Simulation summary

GaN in P63/mmc / rev-vdW-DF2 / calculated band gap 1.32 eV; vs experimental value: GaN (wurtzite, P63mc): band gap = 3.44 eV (300 K)
TaAl2 in P6222, at 12 GPa / EAM (force field) / volume 16.0 Å³/atom
ScSbSeTe₂, 2D slab, +4% in-plane biaxial strain / SevenNet-0 (machine-learned potential) / energy relative to the unstrained cell 16.32 meV/atom / mean in-plane stress, positive in tension 2.036 N/m
InAlN2 in P3m1 / PET-OMAD-S (machine-learned potential) (remark: without LO-TO splitting) / top optical phonon 702 cm-1
HfZrSe4, sheet, -2.4% uniaxial strain in its plane, at right angles to a shortest lattice vector / DFT (PBEsol) / lattice constant a 3.749 Å / lattice constant b 6.288 Å / mean distance to the nearest neighbour 2.647 Å / height between the outermost atoms 3.187 Å / shortest distance from Hf to its first shell of neighbours 2.638 Å / longest distance from Hf to its first shell of neighbours 2.660 Å
Zr2TaMoC4 in C2/m, +3% biaxial strain in the (100) plane, other dimensions held / DFT (r2SCAN) / density of states within about 0.2 eV of the Fermi level 0.377 states/eV per atom / energy relative to the unstrained cell 41.73 meV/atom / mean in-plane stress, positive in tension 17.79 GPa
LaAu in #63 / MS2 / density of states within about 0.2 eV of the Fermi level 0.720 states/eV per atom / mean Fermi velocity 4.444 10⁵ m/s
HfNb₃N₄ in #44 / PET-OMat-S (machine-learned potential) / bulk modulus 305 GPa
β-CsCl / DFT (PBE) / volume 45.0 Å³/atom; vs experimental value: volume = 43.24 Å³/atom (diffraction)
Li₂SrSnS₄ in #121 / DFT (PBEsol) / static permittivity 10.7
HfZrSn2Se8, sheet, +2.4% uniaxial strain in its plane, at right angles to a shortest lattice vector, other dimensions held / MACE-MPA-0 (machine-learned potential) (remark: without LO-TO splitting) / top optical phonon 196 cm-1
ZrCdH₃ in #63 / DFT (PBEsol) / density 6.211 g/cm³ / mean distance to the nearest neighbour 1.953 Å / lattice constant a 3.404 Å / lattice constant b 11.99 Å / lattice constant c 5.414 Å / mean distance from the Cd site to its 4 nearest neighbours 2.351 Å
Ga₂SbCl in #187 / TPSS / density of states within about 0.2 eV of the Fermi level 0.240 states/eV per atom
CsKNiF₆ in #216 / DFT (PBEsol) / energy of formation -2.21 eV/atom
tetragonal BaTiO₃, at 4 gigapascals / DFT (r2SCAN) / calculated smallest direct gap 2.576 eV; vs experimental value: BaTiO3 (tetragonal, P4mm) at ambient pressure: smallest direct gap = 3.13 eV (single crystal, 298 K, from k^2 extrapolation, optical absorption edge)
In₃GaAlSb₅ in #8, +1.5% [100] uniaxial strain, lateral dimensions fixed / DFT (PBE) / energy relative to the unstrained cell 1.756 meV/atom / uniaxial stress, positive in tension 1.134 GPa